Computed values

[r2SCAN+rVV10] CaLaOs4B4 [P4/mmm]: volume per atom = 16 Å³/atom
[r2SCAN meta-GGA] vacancy-ordered double perovskite Cs2HfCl6: volume per atom = 32 Å³/atom
[r2SCAN meta-GGA] TlLaSe4 [P4/nbm]: volume per atom = 29 Å³/atom
[r2SCAN meta-GGA] trigonal Be1 O1 Ru2 [P3m1]: volume per atom = 10 Å³/atom
[r2SCAN+rVV10] LiBeI3 [C2/m]: volume per atom = 32 Å³/atom
[r2SCAN meta-GGA] NaZr2CS2 [P-3m1]: volume per atom = 17 Å³/atom
[r2SCAN meta-GGA] Tc2Al2Ge [P-3m1]: volume per atom = 16 Å³/atom
[r2SCAN meta-GGA] hexagonal Ag1 Si1 Sr1 [P63/mmc]: volume per atom = 25 Å³/atom
[r2SCAN meta-GGA] hexagonal In2 Y1 [P6/mmm]: volume per atom = 25 Å³/atom
[r2SCAN meta-GGA] tetragonal Pt3 Sr4 [P4/mmm]: volume per atom = 28 Å³/atom
[r2SCAN+rVV10] Ca5P8 [C2/m]: volume per atom = 22 Å³/atom
[r2SCAN meta-GGA] cubic Li1 Mg2 Sn1 [Fm-3m]: volume per atom = 21 Å³/atom
[r2SCAN meta-GGA] orthorhombic K1 Na1 S2 Te1 [Cmc21]: volume per atom = 27 Å³/atom
[r2SCAN+rVV10] orthorhombic Br2 Cl1 Rb1 [Pnma]: volume per atom = 32 Å³/atom
[r2SCAN+rVV10] orthorhombic Ag1 Bi2 K4 Sn1 [Pma2]: volume per atom = 37 Å³/atom
[r2SCAN+rVV10] rhombohedral Br2 C2 Nb4 P1 [R3m]: volume per atom = 16 Å³/atom
[r2SCAN meta-GGA] orthorhombic Al1 Cs1 F6 Zn1 [Imma]: volume per atom = 14 Å³/atom
[r2SCAN+rVV10] monoclinic Ag1 Au1 Hg1 S2 [C2/c]: volume per atom = 23 Å³/atom
[r2SCAN meta-GGA] zinc-blende InSb: volume per atom = 35 Å³/atom; vs measured: volume = 33.85 Å³/atom (diffraction)
[r2SCAN+rVV10] A15 Ta3Si [Pm-3n]: volume per atom = 16 Å³/atom
[r2SCAN+rVV10] monoclinic F2 Mg1 [C2/m]: volume per atom = 13 Å³/atom; vs measured: F2 Mg1 (P42/mnm): volume = 10.73 Å³/atom (diffraction)
[r2SCAN meta-GGA] tetragonal Au4 In4 Na1 [I422]: volume per atom = 26 Å³/atom
[r2SCAN+rVV10] AgCuSe [P4/nmm]: volume per atom = 17 Å³/atom; vs measured: AgCuSe (Pmmn): volume = 17.57 Å³/atom (diffraction)
[r2SCAN+rVV10] tetragonal Cs2 I3 K5 O2 [I4/mmm]: volume per atom = 35 Å³/atom
[r2SCAN meta-GGA] NbRu3C [Pm-3m]: volume per atom = 13 Å³/atom
[r2SCAN+rVV10] In2Sn17 [P1]: volume per atom = 36 Å³/atom
[r2SCAN meta-GGA] Li2TbGa [Fm-3m]: volume per atom = 18 Å³/atom
[HSE06 hybrid DFT] K2Sn2BiAs [Pmn21]: volume per atom = 35 Å³/atom
[r2SCAN meta-GGA] monoclinic B3 Fr1 O5 [C2/c]: volume per atom = 12 Å³/atom
[r2SCAN meta-GGA] HfNbMo4 [P4mm]: volume per atom = 17 Å³/atom
[r2SCAN+rVV10] cubic ordered TlI0.5Cl0.5 [Fm-3m]: volume per atom = 32 Å³/atom
[r2SCAN meta-GGA] cubic O3 Sr2 Tl2 [I213]: volume per atom = 19 Å³/atom